With PBE, we obtain for GaInN2 (P-4m2, no. 115) a density of 6.389 g/cc, an average nearest-neighbor distance of 2.040 Å, an average nearest-neighbor distance around In (CN = 4) of 2.164 Å and an average nearest-neighbor distance around Ga (CN = 4) of 1.998 Å.
Calculations on FeCoB (Ima2) with r²SCAN yield a calculated E_g of 0.00 eV.
Calculations on YCl3 (Pm-3m, no. 221) with PBEsol yield a V/N of 35.5 Å3/atom. Experiment gives YCl3 (C2/m) a volume of 31.05 Å³/atom (diffraction).
Calculations on a neutral Ti vacancy (site 1 of 2) in WTi3O8 (Cmmm) (24-atom cell) with PBE (remark: doubtful) yield an average DOS within approximately ±0.4 eV of the Fermi level of 0.000 states/eV per atom.